Within GFN1-xTB (tight binding), wurtzite InAs in #186 is found to have a shear modulus (Hill average) of 14.08 GPa, a Young's modulus (Hill average) of 38.81 GPa, an elastic constant C11 of 72.21 GPa, an elastic constant C12 of 45.84 GPa, an elastic constant C13 of 37.92 GPa and an elastic constant C33 of 90.84 GPa. Experiment gives InAs (F-43m) a shear modulus of 29.5 GPa (isotropic average of measured elastic constants) and a Young's modulus of 76 GPa (polycrystal).
Within PET-MAD-S 1.6 (machine-learned potential), Hg2PbSe2Te in #71 is found to have a shear modulus (Hill average) of 19.08 GPa and a Young's modulus (Hill average) of 50.68 GPa.